{"formula": "ordered ZnS₀.₄Se₀.₂Te₀.₄", "sg": "No. 119", "xc": "AM05+U", "average volume per atom [A^3/atom]": 22.9}
{"formula": "ringwoodite (Mg₂SiO₄)", "lab value": "volume 9.36 Å³/atom (diffraction)", "xc": "DFT (LDA)", "average volume per atom [A^3/atom]": 9.2}
{"formula": "Ta₃S₂", "sg": "No. 139", "lab value": "Ta3S2 (Aem2): volume 18.05 Å³/atom (diffraction)", "xc": "r²SCAN+rVV10", "average volume per atom [A^3/atom]": 17.3}
{"formula": "Cd3Se2Te", "sg": "Imm2", "xc": "DFT (r2SCAN)", "average volume per atom [A^3/atom]": 30.9}
{"formula": "D022 TaAl3", "sg": "I4/mmm", "lab value": "volume 15.75 Å³/atom (293 K, diffraction)", "xc": "DFT (PBEsol)", "average volume per atom [A^3/atom]": 15.6}
{"formula": "YLa", "sg": "No. 123", "xc": "PET-OMAD-S (machine-learned potential)", "average volume per atom [A^3/atom]": 32.6}
{"formula": "Sr3Al2As3P", "sg": "C2", "xc": "PET-OMat-S (machine-learned potential)", "average volume per atom [A^3/atom]": 26.9}
{"formula": "BiSb3Te6", "sg": "Cm", "xc": "rVV10", "average volume per atom [A^3/atom]": 35.4}
{"formula": "LuYLi₂SeS₃", "sg": "No. 6", "xc": "DFT (PBEsol)", "average volume per atom [A^3/atom]": 19.8}
{"formula": "CuZnPt₂Ba₄Sb₄", "sg": "No. 44", "case": "-2% [001] uniaxial strain", "xc": "r²SCAN+D3(BJ)-ATM", "average volume per atom [A^3/atom]": 29.4}
{"formula": "ordered ZnS₀.₅Te₀.₅", "sg": "No. 156", "case": "+1% [11-20] uniaxial strain", "xc": "hybrid DFT (HSE06)", "average volume per atom [A^3/atom]": 24.5}
{"formula": "CuAgCoTi", "sg": "No. 99", "case": "6 GPa", "xc": "r²SCAN+rVV10", "average volume per atom [A^3/atom]": 13.1}
{"formula": "Ca₃GeO₅", "sg": "No. 215", "xc": "SevenNet-l3i5 (machine-learned potential)", "average volume per atom [A^3/atom]": 14.7}
{"formula": "15R-SiC", "sg": "No. 160", "case": "+1.6% equibiaxial strain in (11-20)", "lab value": "unstrained SiC (P3m1): volume 10.33 Å³/atom (diffraction)", "xc": "hybrid DFT (HSE06)", "average volume per atom [A^3/atom]": 10.6}
{"formula": "Al3P2As", "sg": "Imm2", "xc": "PET-OMat-S (machine-learned potential)", "average volume per atom [A^3/atom]": 21.7}
{"formula": "MnTa", "sg": "No. 221", "xc": "hybrid DFT (HSE06)", "average volume per atom [A^3/atom]": 14.1}